Calculated properties

| formula | symmetry | functional | result | measured |
|---|---|---|---|---|
| Ba2 Cu1 O3 Sc1 Te1 | P4/nmm | HSE06+D3 | magnetic moment per atom 0.00 μ_B/atom | - |
| La₂O₃ (lanthanum oxide) | Pbcn | DFT-r2SCAN | bulk modulus 124 GPa | La2O3 (P-3m1): bulk modulus = 102 GPa (powder, high-pressure X-ray diffraction) |